## Hf2SnC MAX phase in P63/mmc
r2SCAN+rVV10 results
atomic volume: 17.1 Å3/atom

## SrThBr6 in Pmma
r2SCAN+rVV10 results
atomic volume: 29.8 Å3/atom

## Y3Sc2Ga3O12 in Ia-3d
DFT (r2SCAN) results
atomic volume: 12.2 Å3/atom

## Ca3PtN in Cmcm
r2SCAN+rVV10 results
atomic volume: 20.9 Å3/atom

## K3Tl3As2 in R32
r2SCAN+rVV10 results
atomic volume: 37.1 Å3/atom

## triiron tetraoxide in P4_1
r2SCAN+U results
atomic volume: 10.7 Å3/atom
measured: Fe3O4 (Fd-3m): volume = 10.56 Å³/atom (diffraction)

## Ba2HfWO7 in Ama2
r2SCAN+rVV10 results
atomic volume: 14.4 Å3/atom

## potassium diiodoargentate(I) in Pnma
r2SCAN+rVV10 results
atomic volume: 37.3 Å3/atom

## Rb2BiReO6 in R3m
DFT (r2SCAN) results
atomic volume: 20.6 Å3/atom

## SrUON2 in P4/mmm
DFT (r2SCAN) results
atomic volume: 15.6 Å3/atom

## BaSiS3 in P6_3/mmc
DFT (r2SCAN) results
atomic volume: 22.4 Å3/atom

## Re3BeAlSi4 in Imm2
hybrid DFT (HSE06) results
atomic volume: 12.6 Å3/atom

## RbNbWO6 in P2_12_12_1
DFT (r2SCAN) results
atomic volume: 19.2 Å3/atom

## MgCdSi2As4 in P222_1
r2SCAN+rVV10 results
atomic volume: 23.4 Å3/atom

## Sr3PbS4 in P4/mmm
DFT (r2SCAN) results
atomic volume: 27.4 Å3/atom

## K3CdAsTe in Pmc2_1
DFT (r2SCAN) results
atomic volume: 34.4 Å3/atom

## Cs2BiH in Cmcm
DFT (r2SCAN) results
atomic volume: 41.7 Å3/atom

## BSeS in Aea2
DFT (r2SCAN) results
atomic volume: 17.9 Å3/atom

## NaSr2As2H in P3m1
DFT (r2SCAN) results
atomic volume: 25.4 Å3/atom

## YPaIr2Ge4 in Immm
DFT (PBEsol) results
atomic volume: 18.8 Å3/atom

## CaLa3H2 in R-3m
DFT (r2SCAN) results
atomic volume: 25.6 Å3/atom

## CsAu2F7 in C2
DFT (r2SCAN) results
atomic volume: 20.6 Å3/atom

## samarium dititanate in Fd-3m
DFT (r2SCAN) results
atomic volume: 12.2 Å3/atom

## Ca2MgAl3 in R-3m
DFT (r2SCAN) results
atomic volume: 22.6 Å3/atom